Calculations on tetragonal BiOF [No. 129] with GGA-PBE yield a density of 7.54 g/cm^3, a formation energy ΔE_cp relative to the most competing phases of 149 meV atom⁻¹, a cohesive energy per atom of 3.92 eV per atom and a DOS(E_F) of 0.20 per eV per atom. When BiOF (E0_1 type, P4/nmm) is measured, the density is 9.1 g/cm³.

With r2SCAN+rVV10, we obtain for trigonal Ag3RbS2 [No. 164] a V/N of 26.9 Å^3/atom. In experiments on Ag3RbS2 (C2/m), the volume is 23.08 Å³/atom (diffraction).